Calculations on β-FeSO4 (+3% uniaxial strain along [001]) with PBEsol yield a magnetic moment per atom of 0.67 μB/atom.

With PBE, we obtain for CrMoC (P3m1) (on the lattice of HfMoC) a magnetic moment per atom of 0.41 μB/atom.

Calculations on hexagonal CuRb4PBr3 (P-6m2, no. 187) with PBEsol yield a magnetic moment per atom of 0.01 μB/atom.

With r2SCAN, we obtain for monoclinic FeCdF5 (P21/c, no. 14) a magnetic moment per atom of 0.00 μB/atom.

Calculations on a two-dimensional (2D) nanosheet of ordered VTe1.5S0.5 with LDA yield a magnetic moment per atom of 0.19 μB/atom.

With PBEsol, we obtain for orthorhombic NiPtCoFe (Pmmm, no. 47) (+2% biaxial strain in the (001) plane, other dimensions held) a magnetic moment per atom of 1.44 μB/atom. Measurements on unstrained NiPtCoFe (alloy, Fm-3m) find a saturation moment per atom of 1.452 μB (50 K, isothermal magnetization).

Calculations on FeSi-type MnSi (-1% biaxial strain in the (001) plane) with LDA yield a magnetic moment per atom of 0.37 μB/atom. Measurements on unstrained MnSi (cubic B20, P213) find a saturation moment per atom of 0.2 μB (single crystal, SQUID magnetometry).

With PBE, we obtain for tetragonal NbRuBa2O6 (P4/mmm, no. 123) (+3% biaxial strain in the (001) plane) a magnetic moment per atom of 0.14 μB/atom.

With r2SCAN, we obtain for SrMnOF4 (Fdd2) a magnetic moment per atom of 0.43 μB/atom.

Calculations on orthorhombic NiPdPtCo (Cmmm, no. 65) (+0.5% uniaxial strain along [001]) with PBE yield a magnetic moment per atom of 0.80 μB/atom.

With PBE+U, we obtain for a two-dimensional (2D) nanosheet of CrSBr (+2.4% uniaxial strain in its plane, at right angles to a shortest lattice vector) a magnetic moment per atom of 1.00 μB/atom.

Calculations on tetragonal Ga2CoFe (P4/mmm, no. 123) (on the lattice of FePtGa2) with PBE (remark: doubtful) yield a magnetic moment per atom of 0.15 μB/atom.

Calculations on trigonal Mn2SbCl (P3m1, no. 156) (on the lattice of Mn2AsCl) with r2SCAN+rVV10 yield a magnetic moment per atom of 2.12 μB/atom.

Calculations on orthorhombic Co3Cr2O8 (Cmce, no. 64) with r2SCAN yield a magnetic moment per atom of 0.85 μB/atom.

Calculations on tetragonal AlMn2ScAs (I4mm, no. 107) with PBEsol yield a magnetic moment per atom of 0.80 μB/atom.

Calculations on CoAg2Cu (P-6m2) with WC yield a magnetic moment per atom of 0.45 μB/atom.

Calculations on monoclinic MnCl2 (C2/m, no. 12) with optB88-vdW yield a magnetic moment per atom of 0.00 μB/atom.

With r2SCAN, we obtain for rhombohedral MnGeO3 (R3c, no. 161) a magnetic moment per atom of 0.00 μB/atom.

Calculations on Mn5S4Se (R3m) with PBEsol yield a magnetic moment per atom of 2.36 μB/atom.

Calculations on hexagonal MnNbSi (P-62m, no. 189) with PBEsol yield a magnetic moment per atom of 0.22 μB/atom.

With PBEsol, we obtain for monoclinic NiRh5Co10 (Pm, no. 6) a magnetic moment per atom of 1.29 μB/atom.

With PBE, we obtain for cubic TaFeBa2O6 (Fm-3m, no. 225) a magnetic moment per atom of 0.50 μB/atom.

Calculations on Fe4N (Pm-3m) (on the lattice of V4N) with BLYP yield a magnetic moment per atom of 2.10 μB/atom. Experiment gives unstrained Fe4N (Pm-3m) a saturation moment per atom of 1.78 μB.

Calculations on orthorhombic FeAuKF5 (Imma, no. 74) with PBE+U yield a magnetic moment per atom of 0.00 μB/atom.

Calculations on tetragonal Pd6PtFe (P4/mmm, no. 123) (on the lattice of FePtNi6) with LAK yield a magnetic moment per atom of 0.66 μB/atom.

With r2SCAN, we obtain for hexagonal NbVS4 (P-6m2, no. 187) (-1.2% biaxial strain in the (0001) plane) a magnetic moment per atom of 0.16 μB/atom.

Calculations on hexagonal MnSe (P63/mmc, no. 194) (on the lattice of MnTe) with MS2 yield a magnetic moment per atom of 2.49 μB/atom.

With HSE06, we obtain for a two-dimensional (2D) nanosheet of NiI2 a magnetic moment per atom of 0.67 μB/atom.

Calculations on trigonal NiCo2Ir (P3m1, no. 156) with LDA yield a magnetic moment per atom of 1.04 μB/atom.

With PBE, we obtain for C1b MnNiSb (+2.4% uniaxial strain along [001], other dimensions held) a magnetic moment per atom of 1.33 μB/atom. As measured, unstrained MnNiSb (cubic, F-43m) has a saturation moment per atom of 1.31 μB.

With LDA, we obtain for cubic MnMg3 (Pm-3m, no. 221) a magnetic moment per atom of 0.81 μB/atom.

With WC, we obtain for tetragonal Co6ZrHfB (P4mm, no. 99) (-3.6% biaxial strain in the (100) plane) a magnetic moment per atom of 0.27 μB/atom.